First-principles data

Calculations on SnCdSe2 (P3m1) with r2SCAN meta-GGA yield an orientationally averaged effective hole mass (harmonic average) of 0.842 m_0.
Measurements on BaAu (Pnma) find a = 8.331, b = 4.931, c = 6.393 Å (diffraction, on the paper's own axes). With r2SCAN meta-GGA, we obtain for BaAu (Pnma) (+1.5% uniaxial strain along [010]) a lattice parameter a of 8.290 Å, a b of 5.069 Å, a c-axis length of 6.366 Å, a mass per unit volume of 8.299 g/cm^3, an average nearest-neighbour interatomic distance of 3.284 Å and a min. Ba–1NN distance of 3.404 Å.
With PBEsol+DMFT, we obtain for orthorhombic FeZn₅ (Cmmm, no. 65) a maximum dynamically screened moment of a d shell in the paramagnetic state of 1.471 Bohr magnetons, a max. d-shell μ_inst of 2.007 Bohr magnetons and a quasiparticle mass renormalisation of 4.796.
Calculations on orthorhombic Al₂CoO₈S (Cmmm, no. 65) (+1.6% biaxial strain in the (001) plane, other dimensions held) with DFT (PBEsol) yield a net magnetization of 0.1 μB per atom.
With HSE12s, we obtain for monoclinic CdCu₄S₆Sn (P2/m, no. 10) a volume of 18 A^3/atom.
With HSE06 hybrid DFT, we obtain for Ba2AuNiSb2 (P-6m2) a calculated band gap of 0.0 eV.
Calculations on tetragonal GeIr₄Pd₄Si₃ (I4mm, no. 107) with DFT (PBEsol) yield a mass per unit volume of 12.60 g/cm^3, an average nearest-neighbour interatomic distance of 2.339 Å, a lattice parameter a of 5.409 Å, a c-axis length of 12.18 Å and an average of the 12 shortest interatomic distances from the Ir site of 2.704 Å.
Calculations on rhombohedral CaCu₂Ga (R3̄m, no. 166) with PBEsol+D3(BJ) yield a formation energy per atom of -0.2 eV per atom.